{"compound": "C6H2B2Cl2O4", "space_group": "P-1", "method": "HSE06+D3", "calculated energy gap [eV]": 4.60}
{"compound": "C18H14O2Se2", "space_group": "P-1", "system": "biaxially strained by +3% in the (001) plane", "method": "r²SCAN50", "calculated lowest direct band-gap energy E_dir [eV]": 4.050}
{"compound": "MgPbSe3Zn", "space_group": "P3m1", "method": "TM", "remark": "doubtful: the cell isn't fully relaxed", "formation energy from the elements [eV per atom]": -0.72}
{"compound": "InLuS3", "space_group": "Cmc21", "method": "HSE06+D3(BJ)", "calculated lowest direct band-gap energy E_dir [eV]": 2.949}
{"compound": "triclinic Ag2Mo2O7", "system": "+2% equibiaxial strain in (100), other strain components zero", "method": "HSE06", "mean nearest-neighbour (NN) spacing [Å]": 1.868, "minimum distance from O to its nearest neighbors [Å]": 1.699, "longest O–X distance (X = first-shell neighbor) [Å]": 2.057}
{"compound": "Au2MnPt9", "space_group": "P4/mmm", "system": "biaxially strained by -0.75% in the (100) plane", "method": "PBEsol+DMFT", "max. long-lived d moment (PM state) [μB]": 4.005, "maximum short-time (τ = 0) d-shell moment [μB]": 4.109}
{"compound": "FeNiSe4", "space_group": "P21/c", "method": "PBEsol", "electronic density of states near the Fermi level (within about 0.4 eV) [states/eV per atom]": 0.657, "Hill-averaged shear modulus G_H [GPa]": 72.02, "VRH-averaged elastic modulus E [GPa]": 181.0, "highest spin magnetic moment among all atomic sites [μB]": 0.030, "Poisson's ratio (Hill)": 0.256, "longitudinal wave velocity of the polycrystalline aggregate [km/s]": 5.431}
{"compound": "F6S", "space_group": "Im-3m", "system": "P = 6 GPa", "method": "MACE-MPA-0+D3(BJ) (machine-learned potential)", "remark": "without LO-TO splitting", "highest optical phonon frequency at Γ [cm-1]": 822}
{"compound": "F8IO2Sb", "space_group": "P21/c", "system": "P = 8 GPa", "measured": "F8IO2Sb (P21/c) at ambient pressure: volume = 14.60 Å³/atom (diffraction)", "method": "r²SCAN+D3(BJ)", "average volume per atom [Å³ per atom]": 11.1}
{"compound": "CS14", "space_group": "R-3m", "system": "-1.5% biaxial strain in the (0001) plane", "method": "LDA", "calculated energy gap [eV]": 2.44}
{"compound": "F6Fr2Pt", "space_group": "Fm-3m", "method": "PET-MAD-S 1.6 (machine-learned potential)", "remark": "without LO-TO splitting", "highest optical phonon frequency at Γ [cm-1]": 559}
{"compound": "Ag2GeTe3", "space_group": "Cmc21", "system": "biaxially strained by -4.5% in the (100) plane", "method": "PBEsol", "average volume per atom [Å³ per atom]": 29.0}
{"compound": "C5Hf2Nb2W", "space_group": "R3m", "system": "P = 3 GPa", "method": "r2SCAN", "average volume per atom [Å³ per atom]": 11.4}
{"compound": "C44H34N2S6", "space_group": "P-1", "method": "HSE06+D3(BJ)", "calculated energy gap [eV]": 0.36}
{"compound": "InPu2Si", "space_group": "P4/mmm", "method": "r2SCAN", "remark": "not the ground state; doubtful", "Hill-averaged shear modulus G_H [GPa]": 27.43, "VRH-averaged elastic modulus E [GPa]": 71.78, "C11 [GPa]": 107.3, "C12 [GPa]": 17.78, "C13 [GPa]": 52.01, "C33 [GPa]": 117.8}
{"compound": "CuIr7", "space_group": "Fm-3m", "system": "biaxially strained by -2% in the (001) plane", "method": "GFN1-xTB (tight binding)", "average volume per atom [Å³ per atom]": 14.7}
{"compound": "CrFe2Ni9", "space_group": "P4/mmm", "method": "OFR2", "electronic density of states near the Fermi level (within about 0.4 eV) [states/eV per atom]": 0.904, "spin polarization ratio near the Fermi energy [%]": -15.85, "highest spin magnetic moment among all atomic sites [μB]": 2.979}
{"compound": "CrCu3", "space_group": "Pmmn", "method": "PET-OMat-S (machine-learned potential)", "remark": "not the ground state", "formation energy from the elements [eV per atom]": 0.22}
{"compound": "Au2In3PdPt6", "space_group": "P3m1", "method": "PBEsol", "electronic density of states near the Fermi level (within about 0.4 eV) [states/eV per atom]": 0.433}
{"compound": "O3SZn4", "space_group": "I-42m", "method": "PBEsol", "C33 [GPa]": 142.8, "C44 [GPa]": 56.50, "Poisson's ratio (Hill)": 0.362, "longitudinal wave velocity of the polycrystalline aggregate [km/s]": 5.716, "polycrystalline shear wave velocity [km/s]": 2.654, "θ_D^el [K]": 374.8}
{"compound": "rocksalt NY", "space_group": "Fm-3m", "system": "biaxially strained by -1.6% in the (110) plane", "measured": "unstrained NY (Fm-3m): smallest direct gap = 1.45 eV (powder, optical absorption edge)", "method": "r2SCAN", "calculated lowest direct band-gap energy E_dir [eV]": 0.870}
{"compound": "CdCl2O2Sn2", "space_group": "C2/m", "method": "DD-r²SCANH", "calculated energy gap [eV]": 3.53}
{"compound": "VZrPt2S8", "space_group": "P3m1", "system": "at 0.5 GPa", "method": "rev-vdW-DF2", "average volume per atom [Å³ per atom]": 18.8}
{"compound": "Bi2O6Sr", "space_group": "P-31m", "system": "P = 5 GPa", "measured": "Bi2O6Sr (P-31m) at ambient pressure: volume = 15.77 Å³/atom (diffraction)", "method": "PBEsol", "average volume per atom [Å³ per atom]": 15.1}
{"compound": "F9GaSc2", "space_group": "P-3m1", "system": "-3.6% axial strain in the [0001] direction", "method": "PET-MAD-S 1.6+D3(BJ) (machine-learned potential)", "average volume per atom [Å³ per atom]": 15.1}
{"compound": "Co4AgFe", "space_group": "Pmm2", "method": "PBEsol", "average volume per atom [Å³ per atom]": 11.7}
{"compound": "Fe8P2Sb5As", "space_group": "Cm", "method": "PBEsol", "remark": "doubtful", "net magnetization [μB/atom]": 0.12}
{"compound": "Al4SiO8", "space_group": "C2/m", "measured": "Al4SiO8 (mullite, Pbam): band gap = 7.7 eV (single crystal, electron energy loss)", "method": "LDA", "calculated energy gap [eV]": 4.67}
{"compound": "Ca4GeNi4Si3", "space_group": "R3", "system": "biaxially strained by +4.5% in the (0001) plane", "method": "HSE06", "average volume per atom [Å³ per atom]": 20.2}
{"compound": "Mo9Nb2Ti", "space_group": "Immm", "method": "PBEsol", "lowest zone-centre optic mode frequency (negative when imaginary) [cm-1]": 165.8}
{"compound": "AlGa6PSb6", "space_group": "Imm2", "system": "biaxially strained by -3% in the (001) plane", "method": "r²SCAN+rVV10", "hole effective mass (harmonic mean over directions) [m₀]": 0.173, "E_strain [meV atom⁻¹]": 16.18, "average in-plane normal stress (+ tensile, − compressive) [GPa]": -3.315}
{"compound": "Cd7HgS7Se", "space_group": "R3m", "system": "+2% axial strain in the [0001] direction", "method": "r2SCAN", "unit cell dimension a [Å]": 4.160, "length of lattice vector c [Å]": 83.74, "density [g cm⁻³]": 5.125, "mean nearest-neighbour (NN) spacing [Å]": 2.565, "minimum distance from Se to its nearest neighbors [Å]": 2.651, "longest Se–X distance (X = first-shell neighbor) [Å]": 2.670}